DFT results

DFT-PBEsol gives SiGe [I-4m2] a cell volume per atom of 16.7 A^3/atom.
DFT-PBEsol predicts that wurtzite-stannite Cu2HgGeS4 [Pmn21] (remark: doubtful: the gap is so narrow that the bands may be crossed or inverted) has a computed E$_{g}$ of 0.10 eV. In the lab, it shows a band gap of 1.6 eV (high-temperature orthorhombic).
DFT-PBEsol gives UNi2B2C [I4/mmm] (+1.5% uniaxial strain along [110]) an average transverse strain of -0.379 %.
DFT (r2SCAN) gives B4 MgS a cell volume per atom of 22.6 A^3/atom. In experiments on MgS (Fm-3m), the volume is 17.61 Å³/atom (diffraction).